Simulation summary

diamond cubic Si [Fd-3m], at 2 GPa by PBE (remark: without LO-TO splitting) -> maximum zone-center phonon frequency (no LO-TO splitting) 513 cm-1 [experiment: Si (diamond cubic, Fd-3m) at ambient pressure: highest zone-centre phonon 520 cm⁻¹ (single crystal, micro-Raman)]
zincblende BAs, at a pressure of 6 GPa by PBE (remark: without LO-TO splitting) -> maximum zone-center phonon frequency (no LO-TO splitting) 708 cm-1 [experiment: BAs (zinc blende, F-43m) at ambient pressure: highest zone-centre phonon 698 cm⁻¹ (single crystal, 294 K, Raman spectroscopy)]
ordered AlP0.5As0.5 [No. 122] by GFN1-xTB (tight binding) (remark: without LO-TO splitting) -> maximum zone-center phonon frequency (no LO-TO splitting) 402 cm-1
β-AlCo by PBEsol (remark: without LO-TO splitting) -> maximum zone-center phonon frequency (no LO-TO splitting) 342 cm-1
W-Mo compound W2Mo [No. 164] by MACE-MPA-0 (machine-learned potential) (remark: without LO-TO splitting) -> maximum zone-center phonon frequency (no LO-TO splitting) 225 cm-1
Ta-W-Mo compound TaWMo2 [No. 225] by EAM (force field) (remark: without LO-TO splitting) -> maximum zone-center phonon frequency (no LO-TO splitting) 241 cm-1
GaBSb2 [No. 115] by PBEsol (remark: without LO-TO splitting) -> maximum zone-center phonon frequency (no LO-TO splitting) 519 cm-1
YAlN2 [P3m1], at 3 GPa by PBEsol (remark: without LO-TO splitting) -> maximum zone-center phonon frequency (no LO-TO splitting) 722 cm-1
layered RhLiO2, uniaxially strained by -0.8% along [11-20] by PBEsol (remark: without LO-TO splitting) -> maximum zone-center phonon frequency (no LO-TO splitting) 510 cm-1
Ta-Cu-Ga compound TaCu2Ga [No. 225] by PBEsol (remark: without LO-TO splitting) -> maximum zone-center phonon frequency (no LO-TO splitting) 190 cm-1
zinc-blende AlP [F-43m], -0.5% biaxial strain in the (001) plane by PBEsol (remark: without LO-TO splitting) -> maximum zone-center phonon frequency (no LO-TO splitting) 439 cm-1 [experiment: unstrained AlP (zincblende, F-43m): zone-centre TO phonon 54.62 meV, or 440.5 cm⁻¹ (300 K)]
sphalerite (ZnS), at a pressure of 5 GPa by PET-OMAD-S (machine-learned potential) (remark: without LO-TO splitting) -> maximum zone-center phonon frequency (no LO-TO splitting) 308 cm-1 [experiment: ZnS (F-43m) at ambient pressure: highest zone-centre phonon 277.5 cm⁻¹ (16 K, Raman scattering)]
Be [P63/mmc], at 6 GPa by PBEsol (remark: without LO-TO splitting) -> maximum zone-center phonon frequency (no LO-TO splitting) 740 cm-1
Cd2SSe [P-4m2] by PBEsol (remark: without LO-TO splitting) -> maximum zone-center phonon frequency (no LO-TO splitting) 251 cm-1
hexagonal WC [P-6m2], +3% biaxial strain in the (0001) plane, other dimensions held by PBE (remark: without LO-TO splitting) -> maximum zone-center phonon frequency (no LO-TO splitting) 552 cm-1
rocksalt CaS [No. 225], at a pressure of 2 GPa by PBEsol (remark: without LO-TO splitting) -> maximum zone-center phonon frequency (no LO-TO splitting) 246 cm-1 [experiment: CaS (Fm-3m) at ambient pressure: highest zone-centre phonon 229 cm⁻¹ (single crystal, infrared reflection)]